Relaxed structures from a DFT study of F on As's site in GaAs (F-43m)

They can include metastable forms and reference structures, such as a clean host or a free molecule. Learned potentials proposed many of the starting structures, and made any amorphous part.

A periodic cell (As63FGa64, charge -1, atomic moments summing to 0.6 μB), relaxed in r2SCAN:
128
Lattice="-11.336 0 11.336 0 11.336 11.336 -11.336 11.336 0" pbc="T T T"
Ga -5.701 8.512 2.819
As -4.247 4.248 4.246
As -7.088 7.069 4.248
As -9.921 9.899 4.208
As -12.666 12.76 4.169
Ga -8.517 8.51 5.636
Ga -11.308 11.307 5.632
Ga -14.13 14.164 5.63
Ga -5.666 5.665 5.67
Ga -16.993 11.329 5.678
As -7.09 4.248 7.089
As -9.929 7.091 7.071
As -4.25 7.088 7.086
As -12.757 9.927 7.065
As -7.092 9.918 7.06
As -9.912 12.741 7.066
As -15.586 12.768 7.086
As -12.746 15.585 7.081
Ga -8.501 5.695 8.481
Ga -2.835 5.664 8.501
Ga -11.342 8.511 8.487
Ga -5.658 8.529 8.493
Ga -14.178 11.329 8.494
Ga -8.498 11.326 8.49
Ga -17.043 14.163 8.542
Ga -11.329 14.151 8.489
Ga -8.494 16.965 8.484
Ga -11.318 19.851 8.541
As -9.961 4.3 9.876
As -12.772 7.105 9.9
As -7.076 7.097 9.912
As -15.607 9.927 9.915
As -9.919 9.917 9.916
As -4.225 9.918 9.928
As -12.758 12.745 9.913
As -7.078 12.742 9.914
As -15.591 15.584 9.926
As -9.921 15.567 9.914
As -12.749 18.406 9.922
As -18.503 12.759 10.006
Ga -8.512 3.048 11.349
Ga -11.351 5.708 11.321
Ga -5.643 5.698 11.336
Ga -14.185 8.511 11.33
Ga -8.499 8.503 11.335
Ga -11.338 11.332 11.334
Ga -5.655 11.326 11.334
Ga -14.182 14.151 11.343
Ga -8.495 14.156 11.331
Ga -11.329 16.993 11.343
Ga -5.645 16.964 11.33
Ga -17.04 11.308 11.365
Ga -14.131 19.852 11.352
Ga -22.237 11.399 11.768
As -12.796 4.299 12.711
As -15.601 7.091 12.743
As -4.229 12.739 12.75
As -9.917 7.091 12.754
As -18.466 9.902 12.752
As -12.755 9.916 12.752
As -7.08 9.916 12.756
As -15.605 12.741 12.761
As -9.918 12.745 12.754
F -21.238 14.033 12.771
As -18.373 15.637 12.797
As -12.757 15.567 12.751
As -7.078 15.567 12.756
As -15.567 18.431 12.766
As -9.918 18.413 12.754
As -12.7 21.245 12.755
Ga -20.254 11.383 13.758
Ga -14.129 22.644 14.145
Ga -11.323 3.05 14.162
Ga -14.191 5.695 14.171
Ga -8.484 5.708 14.188
Ga -11.337 8.504 14.173
Ga -14.18 11.326 14.174
Ga -8.498 11.332 14.174
Ga -17.055 14.103 14.21
Ga -5.654 14.15 14.165
Ga -11.341 14.156 14.177
Ga -14.189 16.965 14.178
Ga -8.508 16.992 14.163
Ga -16.987 19.848 14.179
Ga -11.373 19.795 14.207
As -18.589 12.635 15.418
As -12.759 7.097 15.595
As -15.611 9.918 15.58
As -9.915 9.916 15.592
As -12.757 12.742 15.595
As -7.077 12.743 15.596
As -15.607 15.544 15.586
As -21.211 15.638 15.636
As -9.915 15.567 15.595
As -18.399 18.441 15.609
As -12.773 18.361 15.61
As -15.564 21.263 15.593
Ga -17.075 11.377 16.933
Ga -11.335 5.699 17.03
Ga -14.177 8.529 17.014
Ga -11.336 11.326 17.018
Ga -19.798 14.103 16.952
Ga -14.186 14.146 17.024
Ga -8.507 14.15 17.019
Ga -17.003 16.975 17.006
Ga -11.341 16.965 17.027
Ga -19.828 19.848 17.021
Ga -14.17 19.815 17.006
As -12.743 9.918 18.448
As -15.586 12.707 18.422
As -9.922 12.739 18.444
As -18.422 15.545 18.401
As -12.748 15.543 18.446
As -21.241 18.431 18.441
As -15.585 18.398 18.422
As -18.413 21.263 18.444
Ga -16.984 14.146 19.821
Ga -14.169 16.974 19.839
Ga -17.001 19.814 19.838
Ga -14.097 11.377 19.911
Ga -11.374 14.1 19.894
Ga -19.862 22.644 19.878
As -18.397 18.362 21.236
As -15.561 15.542 21.259
As -21.251 21.243 21.307
As -12.58 12.63 21.428
Ga -14.114 14.099 22.634
Ga -19.8 19.795 22.636

A periodic cell (As63FGa64, charge -2), relaxed in r2SCAN:
128
Lattice="-11.336 0 11.336 0 11.336 11.336 -11.336 11.336 0" pbc="T T T"
Ga -2.848 5.667 2.834
Ga -5.699 8.494 2.818
As -4.243 4.224 4.248
As -9.887 9.895 4.195
As -12.666 12.731 4.17
As -7.082 7.05 4.251
Ga -8.518 8.492 5.639
Ga -11.295 11.278 5.624
Ga -14.127 14.137 5.631
Ga -5.665 5.643 5.673
Ga -2.84 8.512 5.677
Ga -11.334 17.013 5.69
As -7.088 4.223 7.091
As -9.922 7.072 7.078
As -4.249 7.07 7.085
As -12.754 9.915 7.066
As -7.086 9.901 7.061
As -15.585 12.749 7.086
As -9.911 12.724 7.062
As -12.748 15.566 7.081
Ga -8.503 5.666 8.488
Ga -11.343 8.495 8.488
Ga -5.66 8.509 8.498
Ga -14.177 11.315 8.498
Ga -8.496 11.315 8.488
Ga -17.041 14.138 8.544
Ga -11.325 14.139 8.49
Ga -5.657 14.146 8.488
Ga -14.173 16.984 8.503
Ga -8.497 16.974 8.489
Ga -11.316 19.844 8.548
As -9.963 4.27 9.876
As -12.768 7.086 9.902
As -7.077 7.076 9.912
As -15.608 9.915 9.92
As -9.917 9.902 9.913
As -4.225 9.902 9.922
As -12.757 12.736 9.915
As -7.075 12.727 9.911
As -15.589 15.563 9.924
As -9.917 15.561 9.914
As -12.748 18.391 9.92
As -18.499 12.73 10.004
Ga -8.509 3.01 11.345
Ga -11.351 5.681 11.325
Ga -14.187 8.492 11.331
Ga -8.499 8.489 11.335
Ga -11.339 11.317 11.334
Ga -5.652 11.315 11.333
Ga -14.182 14.14 11.35
Ga -8.493 14.146 11.33
Ga -16.981 17.012 11.338
Ga -11.328 16.985 11.346
Ga -5.654 16.972 11.33
Ga -17.052 11.278 11.383
Ga -14.125 19.842 11.355
Ga -22.271 11.538 11.744
As -12.796 4.27 12.71
As -4.223 12.723 12.747
As -12.676 21.246 12.723
As -15.595 7.071 12.752
As -9.917 7.072 12.754
As -18.48 9.898 12.789
As -12.76 9.903 12.754
As -7.077 9.902 12.752
As -15.608 12.724 12.758
As -9.919 12.734 12.753
F -21.227 14.109 12.779
As -18.373 15.615 12.792
As -12.757 15.561 12.755
As -7.078 15.56 12.753
As -15.57 18.419 12.755
As -9.916 18.404 12.754
Ga -20.231 11.487 13.781
Ga -14.117 22.616 14.131
Ga -11.326 3.009 14.163
Ga -11.34 8.488 14.175
Ga -14.186 11.315 14.178
Ga -8.499 11.317 14.173
Ga -17.04 14.103 14.215
Ga -11.344 14.147 14.18
Ga -5.654 14.137 14.159
Ga -19.824 17.018 14.188
Ga -14.184 16.974 14.177
Ga -8.509 16.984 14.165
Ga -16.986 19.833 14.179
Ga -11.361 19.81 14.196
As -18.543 12.649 15.464
As -12.761 7.077 15.596
As -15.61 9.899 15.584
As -9.919 9.903 15.594
As -12.76 12.728 15.595
As -7.08 12.734 15.592
As -15.6 15.55 15.583
As -21.215 15.614 15.635
As -9.918 15.559 15.593
As -18.401 18.424 15.604
As -12.763 18.375 15.597
As -15.562 21.254 15.588
Ga -17.06 11.358 16.947
Ga -11.342 11.315 17.022
Ga -19.793 14.106 16.97
Ga -14.188 14.144 17.016
Ga -8.514 14.138 17.018
Ga -17.003 16.973 17.01
Ga -11.343 16.971 17.018
Ga -19.831 19.83 17.022
Ga -14.169 19.812 17.004
Ga -16.996 22.651 17.012
As -12.749 9.901 18.446
As -15.595 12.709 18.414
As -9.923 12.723 18.445
As -18.424 15.549 18.41
As -12.754 15.548 18.429
As -21.253 18.419 18.437
As -15.586 18.397 18.422
As -18.421 21.254 18.443
Ga -14.175 16.972 19.837
Ga -17.007 19.81 19.841
Ga -14.127 11.362 19.881
Ga -11.389 14.101 19.87
Ga -19.881 22.616 19.892
As -18.412 18.375 21.247
As -15.578 15.547 21.255
As -21.288 21.251 21.335
As -12.643 12.645 21.363
Ga -14.137 14.103 22.621
Ga -19.813 19.815 22.649

A periodic cell (As63FGa64, charge -1, atomic moments summing to 0.6 μB), relaxed in r2SCAN:
128
Lattice="-11.336 0 11.336 0 11.336 11.336 -11.336 11.336 0" pbc="T T T"
Ga -2.85 5.688 2.837
Ga -5.691 8.5 2.827
As -4.244 4.242 4.247
As -9.908 9.885 4.204
As -12.662 12.758 4.165
As -7.083 7.063 4.252
Ga -8.51 8.501 5.644
Ga -11.3 11.303 5.623
Ga -14.13 14.157 5.63
Ga -5.663 5.658 5.674
Ga -16.994 11.33 5.678
As -7.088 4.242 7.092
As -9.925 7.085 7.075
As -4.249 7.084 7.086
As -12.755 9.931 7.061
As -7.087 9.915 7.064
As -9.914 12.738 7.063
As -15.585 12.766 7.087
As -12.747 15.58 7.08
Ga -8.499 5.688 8.486
Ga -11.341 8.514 8.485
Ga -5.658 8.522 8.495
Ga -14.177 11.33 8.496
Ga -8.497 11.33 8.489
Ga -17.042 14.157 8.543
Ga -11.328 14.151 8.49
Ga -14.172 16.994 8.5
Ga -8.495 16.971 8.485
Ga -11.324 19.844 8.534
As -9.964 4.295 9.879
As -12.773 7.11 9.899
As -7.076 7.093 9.912
As -15.611 9.932 9.918
As -9.918 9.919 9.913
As -4.226 9.916 9.922
As -12.758 12.747 9.914
As -7.075 12.742 9.911
As -15.592 15.58 9.924
As -9.918 15.568 9.914
As -12.751 18.402 9.921
As -18.507 12.758 10.01
Ga -11.352 5.712 11.32
Ga -5.646 5.693 11.336
Ga -14.189 8.514 11.332
Ga -8.496 8.507 11.333
Ga -11.338 11.333 11.334
Ga -5.653 11.329 11.333
Ga -14.182 14.152 11.344
Ga -8.493 14.157 11.33
Ga -11.329 16.99 11.343
Ga -5.647 16.969 11.331
Ga -14.138 19.843 11.348
Ga -8.514 3.043 11.353
Ga -17.049 11.304 11.373
Ga -22.265 11.415 11.745
As -12.794 4.296 12.708
As -15.597 7.085 12.747
As -12.694 21.228 12.744
As -9.917 7.097 12.754
As -18.466 9.886 12.766
As -12.759 9.919 12.753
As -7.077 9.919 12.754
As -15.608 12.739 12.757
As -9.918 12.747 12.754
As -4.226 12.737 12.75
F -21.238 14.032 12.772
As -18.375 15.636 12.799
As -12.757 15.569 12.753
As -7.077 15.568 12.755
As -15.57 18.426 12.761
As -9.916 18.405 12.754
Ga -20.23 11.393 13.777
Ga -14.119 22.64 14.136
Ga -11.32 3.046 14.16
Ga -8.482 5.713 14.189
Ga -11.34 8.507 14.176
Ga -14.183 11.33 14.175
Ga -8.498 11.333 14.174
Ga -17.046 14.111 14.211
Ga -5.653 14.15 14.163
Ga -11.342 14.157 14.178
Ga -14.188 16.97 14.177
Ga -8.506 16.988 14.166
Ga -11.369 19.786 14.205
Ga -16.983 19.851 14.177
As -18.562 12.65 15.445
As -12.76 7.094 15.596
As -15.607 9.916 15.586
As -9.917 9.919 15.595
As -12.76 12.742 15.596
As -7.077 12.747 15.593
As -21.208 15.638 15.634
As -15.606 15.551 15.587
As -9.916 15.568 15.594
As -18.397 18.448 15.61
As -12.773 18.365 15.61
As -15.559 21.269 15.59
Ga -17.065 11.363 16.943
Ga -11.336 5.693 17.026
Ga -14.176 8.523 17.014
Ga -11.339 11.329 17.02
Ga -19.797 14.112 16.963
Ga -14.186 14.152 17.021
Ga -8.508 14.15 17.018
Ga -17 16.985 17.007
Ga -11.341 16.969 17.024
Ga -14.168 19.822 17.004
Ga -19.831 19.851 17.026
As -12.749 9.916 18.445
As -15.59 12.715 18.418
As -9.92 12.738 18.445
As -18.419 15.552 18.402
As -12.753 15.55 18.441
As -21.247 18.427 18.438
As -15.586 18.407 18.422
As -18.416 21.269 18.449
Ga -16.987 14.152 19.822
Ga -14.171 16.984 19.837
Ga -17.003 19.821 19.841
Ga -14.112 11.367 19.896
Ga -11.377 14.109 19.881
Ga -19.872 22.64 19.889
As -18.398 18.366 21.236
As -15.566 15.551 21.255
As -21.265 21.231 21.313
As -12.613 12.648 21.393
Ga -14.126 14.109 22.631
Ga -19.803 19.79 22.64

A periodic cell (As63FGa64, charge -1, atomic moments summing to 0.6 μB), relaxed in r2SCAN with forces of up to 0.15 eV/Å left:
128
Lattice="-11.336 0 11.336 0 11.336 11.336 -11.336 11.336 0" pbc="T T T"
Ga -2.855 5.695 2.838
Ga -5.695 8.513 2.824
As -4.244 4.245 4.249
As -9.922 9.896 4.207
As -12.668 12.763 4.169
As -7.086 7.073 4.251
Ga -8.514 8.512 5.642
Ga -11.308 11.31 5.631
Ga -14.132 14.16 5.633
Ga -5.665 5.662 5.67
Ga -0.002 5.692 5.689
Ga -16.996 11.334 5.677
As -7.087 4.246 7.091
As -9.927 7.092 7.073
As -4.25 7.083 7.087
As -12.757 9.931 7.065
As -7.084 9.919 7.064
As -9.917 12.74 7.069
As -15.587 12.765 7.087
As -12.748 15.58 7.082
Ga -8.499 5.695 8.481
Ga -11.34 8.516 8.485
Ga -5.656 8.524 8.496
Ga -14.178 11.334 8.496
Ga -8.497 11.326 8.489
Ga -17.042 14.161 8.541
Ga -11.329 14.155 8.493
Ga -14.171 16.998 8.502
Ga -8.493 16.964 8.476
Ga -11.32 19.848 8.536
As -9.963 4.307 9.873
As -12.773 7.115 9.899
As -7.078 7.098 9.914
As -15.61 9.932 9.915
As -9.919 9.92 9.916
As -4.223 9.92 9.926
As -12.758 12.748 9.915
As -7.075 12.738 9.912
As -15.591 15.58 9.924
As -9.915 15.569 9.916
As -12.75 18.408 9.923
As -18.507 12.766 10.007
Ga -11.352 5.716 11.319
Ga -5.648 5.692 11.334
Ga -14.188 8.517 11.331
Ga -8.497 8.509 11.335
Ga -11.338 11.333 11.334
Ga -5.651 11.328 11.335
Ga -14.18 14.155 11.344
Ga -8.493 14.151 11.33
Ga -11.331 16.99 11.342
Ga -5.638 16.964 11.331
Ga -8.521 3.051 11.351
Ga -17.045 11.312 11.364
Ga -14.137 19.849 11.353
Ga -22.232 11.398 11.775
As -12.796 4.304 12.71
As -15.598 7.093 12.746
F -21.274 13.999 12.72
As -9.918 7.098 12.755
As -18.466 9.898 12.751
As -12.757 9.921 12.754
As -7.076 9.92 12.757
As -15.604 12.74 12.756
As -9.918 12.745 12.755
As -4.23 12.741 12.754
As -18.378 15.636 12.799
As -12.757 15.569 12.757
As -7.079 15.57 12.752
As -15.572 18.426 12.764
As -9.918 18.409 12.755
As -12.7 21.24 12.758
Ga -20.25 11.383 13.763
Ga -14.129 22.646 14.145
Ga -11.326 3.048 14.159
Ga -8.484 5.714 14.187
Ga -11.337 8.51 14.175
Ga -14.184 11.327 14.175
Ga -8.498 11.331 14.174
Ga -17.054 14.1 14.206
Ga -11.342 14.152 14.18
Ga -5.656 14.155 14.165
Ga -14.197 16.963 14.179
Ga -8.504 16.991 14.168
Ga -16.984 19.849 14.178
Ga -11.375 19.785 14.21
As -18.581 12.636 15.427
As -12.757 7.097 15.594
As -15.607 9.918 15.588
As -9.915 9.92 15.596
As -12.759 12.738 15.597
As -7.079 12.748 15.592
As -15.614 15.542 15.59
As -21.209 15.635 15.63
As -9.919 15.57 15.594
As -18.399 18.447 15.609
As -12.779 18.356 15.615
As -15.564 21.266 15.594
Ga -17.069 11.378 16.938
Ga -14.174 8.523 17.017
Ga -11.337 11.328 17.022
Ga -19.802 14.1 16.955
Ga -14.186 14.146 17.024
Ga -8.507 14.154 17.017
Ga -17.003 16.983 17.006
Ga -11.341 16.965 17.032
Ga -19.83 19.849 17.024
Ga -14.169 19.819 17.005
As -12.746 9.919 18.449
As -15.581 12.709 18.425
As -9.918 12.741 18.443
As -18.418 15.542 18.396
As -12.752 15.543 18.45
As -21.244 18.426 18.436
As -15.586 18.405 18.423
As -18.415 21.267 18.445
Ga -16.983 14.145 19.822
Ga -14.168 16.983 19.839
Ga -17.004 19.819 19.839
Ga -14.093 11.379 19.914
Ga -11.369 14.102 19.893
Ga -19.863 22.645 19.881
As -18.392 18.355 21.231
As -15.556 15.542 21.256
As -21.25 21.237 21.308
As -12.578 12.634 21.43
Ga -14.114 14.101 22.639
Ga -19.797 19.785 22.634

A periodic cell (As26FGa27, charge -1, atomic moments summing to 0.6 μB), relaxed in r2SCAN with forces of up to 0.13 eV/Å left:
54
Lattice="-8.502 0 8.502 0 8.502 8.502 -8.502 8.502 0" pbc="T T T"
Ga -5.658 2.827 2.847
Ga -8.439 5.747 2.822
Ga -2.864 5.703 2.85
Ga -0.277 2.928 3.018
As -6.966 7.216 4.121
As -4.261 4.26 4.28
As -10.031 9.893 4.384
Ga -11.271 5.65 5.634
Ga -8.431 8.483 5.622
Ga -8.432 2.886 5.699
Ga -5.711 5.672 5.685
Ga -8.477 14.162 5.684
Ga -11.419 11.346 5.778
As -9.8 7.016 7.053
As -4.229 7.06 7.088
As -12.76 9.833 7.136
As -7.055 9.907 7.088
As -9.905 12.749 7.113
As -6.94 4.078 7.221
Ga -11.237 8.431 8.44
Ga -8.315 0.208 8.488
Ga -8.41 5.573 8.476
Ga -14.123 5.661 8.483
Ga -5.643 8.479 8.504
Ga -8.473 11.324 8.517
Ga -11.332 14.152 8.543
Ga -14.383 10.637 8.872
As -12.815 12.595 9.843
As -9.961 4.294 9.915
As -7.057 7.046 9.919
As -12.711 7.099 9.875
As -9.896 9.895 9.919
As -4.236 9.911 9.924
As -7.051 12.764 9.918
As -9.817 15.662 9.865
F -16.594 10.063 10.42
Ga -14.119 8.821 11.025
Ga -8.469 8.485 11.335
Ga -11.297 11.384 11.33
Ga -14.132 14.071 11.277
Ga -11.297 16.982 11.312
As -12.687 9.925 12.736
As -15.587 12.709 12.743
As -9.828 12.768 12.724
As -12.715 15.513 12.683
As -9.899 7.078 12.77
As -7.056 9.896 12.774
Ga -14.09 16.945 14.125
Ga -11.318 8.507 14.188
Ga -14.132 11.304 14.152
As -9.885 9.95 15.57
As -12.721 12.746 15.554
As -15.532 15.585 15.573
Ga -11.327 11.328 16.994

A periodic cell (As26FGa27, charge -1, net moment 1 μB), relaxed in HSE06:
54
Lattice="-8.502 0 8.502 0 8.502 8.502 -8.502 8.502 0" pbc="T T T"
Ga -2.883 5.685 2.822
As -4.26 4.221 4.239
As -7.114 7.045 4.186
As -9.863 9.919 4.183
Ga -5.678 5.684 5.615
Ga -8.497 8.452 5.625
Ga -5.634 11.216 5.595
Ga -11.342 11.306 5.658
Ga -8.506 14.19 5.704
As -7.139 4.272 7.018
As -9.956 7.077 7.047
As -4.242 7.066 7.058
As -12.818 9.918 7.137
As -7.093 9.874 7.062
As -9.922 12.722 7.079
Ga -5.628 14.07 8.445
Ga -5.685 3.031 8.502
Ga -8.53 5.679 8.471
Ga -11.376 8.455 8.505
Ga -5.665 8.464 8.484
Ga -2.771 11.211 8.452
Ga -8.506 11.291 8.494
Ga -11.296 14.191 8.493
Ga -16.564 8.558 8.931
As -9.982 4.272 9.861
As -12.816 7.05 9.889
As -7.09 7.058 9.91
As -9.937 9.875 9.909
As -4.243 9.874 9.912
F -15.577 11.184 9.926
As -7.091 12.71 9.91
As -9.861 15.56 9.927
As -12.699 12.776 9.957
Ga -14.602 8.538 10.907
Ga -8.497 3.032 11.318
Ga -8.516 8.464 11.336
Ga -5.676 11.291 11.324
Ga -14.153 14.181 11.35
Ga -11.306 16.957 11.314
Ga -11.406 11.216 11.367
Ga -8.557 14.07 11.371
As -12.91 9.726 12.592
As -9.941 7.066 12.76
As -7.088 9.874 12.759
As -9.95 12.622 12.774
As -15.545 12.776 12.805
As -12.726 15.58 12.774
Ga -11.342 8.564 14.16
Ga -8.548 11.212 14.229
Ga -11.342 14.086 14.16
Ga -14.187 16.954 14.195
As -12.728 12.622 15.553
As -15.572 15.555 15.64
As -9.768 9.717 15.734

A periodic cell (As26FGa27, charge -2), relaxed in HSE06:
54
Lattice="-8.502 0 8.502 0 8.502 8.502 -8.502 8.502 0" pbc="T T T"
Ga -2.881 5.682 2.805
As -4.257 4.222 4.242
As -7.079 7.065 4.181
As -9.872 9.89 4.195
Ga -5.695 5.678 5.62
Ga -8.485 8.422 5.629
Ga -5.622 11.206 5.595
Ga -11.341 11.296 5.659
Ga -8.491 14.195 5.707
As -7.133 4.239 7.019
As -4.237 7.057 7.049
As -9.949 7.052 7.056
As -12.806 9.89 7.128
As -7.094 9.868 7.067
As -9.923 12.725 7.077
Ga -2.772 11.198 8.434
Ga -5.684 2.987 8.496
Ga -8.525 5.638 8.476
Ga -11.373 8.425 8.519
Ga -5.661 8.448 8.479
Ga -8.503 11.297 8.497
Ga -11.292 14.197 8.508
Ga -16.548 8.742 8.934
As -9.981 4.241 9.869
As -7.09 7.039 9.91
As -12.826 7.074 9.927
As -9.933 9.869 9.909
As -4.247 9.868 9.912
F -15.567 11.281 9.939
As -7.091 12.729 9.91
As -12.698 12.75 9.943
As -9.84 15.596 9.887
Ga -14.613 8.683 10.907
Ga -8.503 2.992 11.324
Ga -8.52 8.448 11.34
Ga -5.679 11.297 11.321
Ga -14.158 14.143 11.343
Ga -11.306 16.931 11.301
Ga -11.408 11.205 11.379
Ga -8.556 14.114 11.368
As -12.907 9.703 12.597
As -9.95 7.058 12.766
As -7.086 9.867 12.754
As -9.939 12.628 12.759
As -15.556 12.752 12.807
As -12.733 15.556 12.764
Ga -11.35 8.601 14.153
Ga -8.565 11.198 14.227
Ga -11.342 14.07 14.16
Ga -14.196 16.928 14.193
As -12.742 12.629 15.565
As -9.783 9.687 15.718
As -15.607 15.588 15.655
Ga -14.131 14.114 16.95

A periodic cell (As26FGa27, charge -4), relaxed in HSE06 with forces of up to 0.42 eV/Å left:
54
Lattice="-8.502 0 8.502 0 8.502 8.502 -8.502 8.502 0" pbc="T T T"
Ga -8.212 8.79 0.61
Ga -6.275 8.797 2.585
Ga -5.678 2.854 2.85
As -9.741 9.903 4.058
As -4.24 4.304 4.236
As -7.138 7.042 4.285
Ga -2.622 2.859 5.447
Ga -5.724 5.67 5.682
Ga -8.573 8.444 5.668
Ga -14.179 8.477 5.727
As -12.526 9.947 6.86
As -7.133 4.225 7.115
As -9.948 7.03 7.139
As -4.261 7.084 7.088
As -7.126 9.908 7.077
As -9.908 12.802 7.066
Ga -5.392 2.951 8.203
Ga -14.169 5.74 8.503
Ga -11.397 8.478 8.52
Ga -5.681 8.509 8.509
Ga -8.522 11.353 8.504
Ga -11.377 14.147 8.547
Ga -11.256 2.853 8.56
Ga -8.569 5.597 8.608
F -14.59 9.833 8.776
As -7.099 7.079 9.943
As -9.94 9.909 9.931
As -7.114 12.785 9.941
As -9.973 15.536 9.938
As -12.908 7.244 9.99
As -4.251 9.907 9.959
As -12.795 12.695 9.963
As -9.863 4.184 10.097
Ga -16.469 10.853 10.807
Ga -11.387 5.763 11.231
Ga -8.542 8.478 11.383
Ga -11.434 11.219 11.416
Ga -14.264 14.097 11.407
Ga -8.602 14.136 11.413
Ga -11.34 16.937 11.389
As -12.932 9.782 12.709
As -15.744 12.69 12.711
As -9.972 7.096 12.808
As -7.092 9.912 12.782
As -9.975 12.646 12.816
As -12.796 15.532 12.784
Ga -14.21 11.36 14.104
Ga -11.344 8.638 14.202
Ga -11.385 14.103 14.225
Ga -16.904 14.26 14.218
Ga -8.574 11.224 14.28
As -12.795 12.691 15.648
As -15.649 15.736 15.73
As -9.848 9.781 15.794

A periodic cell (As26FGa27, charge -3, net moment 1 μB), relaxed in HSE06 with forces of up to 0.27 eV/Å left:
54
Lattice="-8.502 0 8.502 0 8.502 8.502 -8.502 8.502 0" pbc="T T T"
Ga -5.677 2.841 2.84
Ga -6.093 8.862 2.793
As -9.808 9.836 4.131
As -4.231 4.285 4.217
As -7.113 7.066 4.287
Ga -2.644 2.867 5.476
Ga -5.696 5.658 5.662
Ga -8.561 8.423 5.714
Ga -14.193 8.488 5.723
As -12.536 9.926 6.874
As -7.111 4.239 7.092
As -4.265 7.067 7.097
As -7.11 9.909 7.078
As -9.885 12.783 7.064
As -9.949 7.016 7.171
Ga -5.406 2.918 8.211
Ga -11.298 2.89 8.547
Ga -14.194 5.792 8.53
Ga -11.39 8.488 8.537
Ga -5.68 8.507 8.513
Ga -8.505 11.342 8.509
Ga -11.348 14.139 8.526
Ga -8.556 5.567 8.607
Ga -16.933 8.869 8.93
F -14.682 9.912 8.852
As -7.091 7.059 9.93
As -9.925 9.911 9.936
As -4.247 9.911 9.945
As -12.777 12.709 9.939
As -7.102 12.788 9.937
As -9.967 15.564 9.926
As -12.902 7.266 10.026
As -9.809 4.099 10.098
Ga -16.574 10.563 10.907
Ga -11.356 5.721 11.218
Ga -8.523 8.468 11.365
Ga -11.379 11.275 11.392
Ga -14.267 14.067 11.39
Ga -8.56 14.172 11.38
Ga -11.384 16.919 11.385
As -15.752 12.608 12.653
As -9.946 7.067 12.784
As -12.816 9.878 12.79
As -7.097 9.913 12.768
As -9.957 12.722 12.791
As -12.833 15.516 12.784
Ga -14.204 11.397 14.142
Ga -11.34 8.533 14.188
Ga -8.554 11.284 14.216
Ga -11.385 14.135 14.223
Ga -16.889 14.22 14.193
As -9.936 9.88 15.664
As -12.815 12.763 15.662
As -15.684 15.764 15.733

A periodic cell (As26FGa27, charge -1, net moment 1 μB), relaxed in DD-RSH-CAM with forces of up to 0.22 eV/Å left:
54
Lattice="-8.502 0 8.502 0 8.502 8.502 -8.502 8.502 0" pbc="T T T"
Ga -2.885 5.685 2.823
As -4.258 4.218 4.24
As -7.109 7.052 4.179
As -9.856 9.921 4.176
Ga -5.677 5.684 5.614
Ga -8.495 8.453 5.623
Ga -5.634 11.212 5.592
Ga -11.342 11.298 5.658
Ga -8.508 14.19 5.706
As -7.138 4.27 7.018
As -9.957 7.08 7.046
As -4.241 7.067 7.057
As -12.825 9.921 7.143
As -7.093 9.875 7.063
As -9.924 12.719 7.077
Ga -5.627 14.071 8.445
Ga -5.699 3.016 8.517
Ga -8.53 5.678 8.47
Ga -11.378 8.456 8.507
Ga -5.665 8.464 8.484
Ga -2.768 11.207 8.452
Ga -8.506 11.293 8.494
Ga -11.294 14.192 8.492
Ga -16.563 8.578 8.932
As -9.981 4.27 9.863
As -12.823 7.057 9.895
As -7.09 7.056 9.91
As -9.936 9.876 9.909
As -4.244 9.875 9.912
F -15.577 11.183 9.926
As -7.091 12.713 9.91
As -9.853 15.568 9.921
As -12.699 12.774 9.955
Ga -14.603 8.556 10.906
Ga -8.483 3.017 11.303
Ga -8.515 8.464 11.336
Ga -5.676 11.292 11.324
Ga -11.304 16.958 11.312
Ga -11.409 11.212 11.367
Ga -8.558 14.071 11.372
Ga -14.153 14.18 11.35
As -12.917 9.716 12.585
As -9.942 7.068 12.761
As -7.087 9.875 12.758
As -9.951 12.618 12.774
As -15.547 12.774 12.805
As -12.725 15.581 12.775
Ga -11.343 8.568 14.16
Ga -8.548 11.208 14.232
Ga -11.342 14.085 14.16
Ga -14.188 16.955 14.197
As -12.727 12.618 15.552
As -15.578 15.562 15.647
As -9.761 9.706 15.741

A periodic cell (As26FGa27, charge -2), relaxed in DD-RSH-CAM with forces of up to 0.23 eV/Å left:
54
Lattice="-8.502 0 8.502 0 8.502 8.502 -8.502 8.502 0" pbc="T T T"
Ga -2.882 5.683 2.806
As -4.255 4.22 4.243
As -7.072 7.072 4.175
As -9.866 9.892 4.189
Ga -5.694 5.678 5.619
Ga -8.484 8.424 5.629
Ga -5.623 11.202 5.593
Ga -11.341 11.289 5.659
Ga -8.493 14.197 5.71
As -7.132 4.236 7.019
As -4.235 7.059 7.047
As -9.95 7.053 7.056
As -12.812 9.892 7.134
As -7.094 9.869 7.069
As -9.925 12.723 7.076
Ga -2.768 11.193 8.433
Ga -5.699 2.97 8.511
Ga -8.525 5.636 8.476
Ga -11.374 8.427 8.521
Ga -5.661 8.446 8.48
Ga -8.503 11.299 8.497
Ga -11.29 14.199 8.507
Ga -16.544 8.76 8.936
As -9.982 4.237 9.871
As -7.09 7.038 9.91
As -12.833 7.083 9.934
As -9.931 9.87 9.909
As -4.249 9.87 9.912
F -15.565 11.28 9.942
As -12.698 12.747 9.94
As -7.091 12.732 9.91
As -9.83 15.607 9.879
Ga -14.616 8.693 10.905
Ga -8.489 2.977 11.31
Ga -8.519 8.446 11.34
Ga -5.678 11.299 11.321
Ga -14.158 14.14 11.343
Ga -11.305 16.933 11.299
Ga -11.411 11.201 11.379
Ga -8.556 14.116 11.368
As -12.918 9.694 12.587
As -9.952 7.06 12.767
As -7.086 9.869 12.752
As -9.939 12.625 12.759
As -15.559 12.75 12.808
As -12.732 15.556 12.764
Ga -11.352 8.608 14.151
Ga -8.566 11.193 14.23
Ga -11.342 14.069 14.16
Ga -14.197 16.93 14.194
As -12.742 12.626 15.565
As -9.776 9.675 15.725
As -15.614 15.598 15.664
Ga -14.132 14.116 16.951
